SevenNet-0 (machine-learned potential) gives LaMn₂O₆ [P3̄1m, trigonal] a G_Hill of 43.39 GPa, a Young's modulus E in the Hill approximation of 116.2 GPa, a C11 of 201.8 GPa, a C12 of 100.8 GPa, a C13 of 84.63 GPa and a C33 of 151.6 GPa.

revTPSS predicts that Zr3S5Te [P3m1] (remark: doubtful: it includes the strain energy of another functional's geometry) has a formation energy per atom of -1.47 eV per atom.

PBEsol gives BaMgAsH [P4/nmm, tetragonal] a Debye temperature from elastic constants of 283.6 K.

HSE06 predicts that TaRh2B4 [Immm] (-1.5% uniaxial strain along [001]) has a volume per atom of 9.3 Å³ per atom.

PBEsol predicts that B1 scandium phosphide has a formation energy per atom of -1.56 eV per atom. As measured, it has a formation enthalpy of -343 kJ/mol (298 K, Knudsen effusion at 1767-2209 K).

r²SCAN+SOC gives Ta₂TiSi₃C₆ [P3m1, trigonal] (+1.2% shear strain between [0001] and [11-20]) a near-Fermi-level density of states (DOS, window half-width ≈ 0.4 eV) of 0.285 states/eV per atom, an E_strain of 0.311 meV/atom and a τ_shear of 0.690 GPa.

r²SCAN predicts that AgCuTlInTe₄ [I4̄, tetragonal] (remark: without LO-TO splitting) has a top zone-centre optical mode of 172 cm⁻¹.

rVV10 predicts that ZrOHI [R-3m] (at 8 GPa) has a lowest optical phonon frequency at Γ (imaginary shown as negative) of 66.79 cm⁻¹.

PBEsol+DMFT gives MoV₂S₆ [R3̄, rhombohedral] a largest persistent d-electron local moment in the paramagnet of 0.358 μB, a maximum short-time (τ = 0) d-shell moment of 1.846 μB and a quasiparticle mass renormalisation of 1.306.

MACE-MPA-0 (machine-learned potential) gives Ba₃Sc₂ZrO₉ [P3̄m1, trigonal] (+4.5% biaxial strain in the (11-20) plane, other dimensions held) an E_strain of 45.76 meV/atom and a mean in-plane stress σ∥ (positive = tensile) of 9.634 GPa.

HSE06 gives Li₂MgCdBiSb [Pmm2, orthorhombic] (+1.8% shear strain between [001] and [100]) a lowest optical phonon frequency at Γ (imaginary shown as negative) of 49.74 cm⁻¹.

LDA gives Ti2HgCl4 [C2/m] (at 1.5 GPa) a volume per atom of 21.1 Å³ per atom.